First-principles data

Within r2SCAN meta-GGA, LiCe2GaS5 (Cmc21) is found to have a magnetization of 0.12 T. Within r2SCAN meta-GGA, Sr8NiMn2N8 (C2/m, no. 12) is found to have a magnetization of 0.065 T and a spin polarization P at the Fermi energy of 100 %. Rb2KNpF6 (P21/c) was studied in r²SCAN+U, where its magnetization equals 0.22 T. Within r²SCAN+rVV10, LaPuH2I4 (P-6m2, no. 187) is found to have a magnetization of 0.25 T. LaCoNiGe2 (I-4m2, no. 119) was studied in r2SCAN meta-GGA, where its magnetization equals 0.22 T and its spin polarization P at the Fermi energy equals -1 %. Na3CrTi2S6 (C2/m, no. 12) was studied in r2SCAN meta-GGA, where its magnetization equals 0.054 T and its spin polarization P at the Fermi energy equals -100 %. Within r2SCAN meta-GGA, cerium disilicide (CeSi2) (I41/amd, no. 141) is found to have a magnetization of 0.17 T and a spin polarization P at the Fermi energy of 14 %. Within r2SCAN meta-GGA, TiRuAs (Ima2, no. 46) is found to have a magnetization of 0.080 T and a spin polarization P at the Fermi energy of 1 %. Within r²SCAN+rVV10, K2EuCuCl6 (I4/mmm, no. 139) is found to have a magnetization of 0.26 T and a spin polarization P at the Fermi energy of 100 %. Within r²SCAN+rVV10, Ba4NpSe6 (R-3c) is found to have a magnetization of 0.097 T. Y2Fe2Ni15 (R-3m, no. 166) was studied in r2SCAN meta-GGA, where its magnetization equals 0.66 T and its spin polarization P at the Fermi energy equals -68 %. Within r2SCAN meta-GGA, Gd3Ni2 (C2/m, no. 12) is found to have a magnetization of 2.33 T and a spin polarization P at the Fermi energy of 15 %. As measured, it has a net moment of 4.2 μB/atom (at 5 K, by magnetisation, on a polycrystal).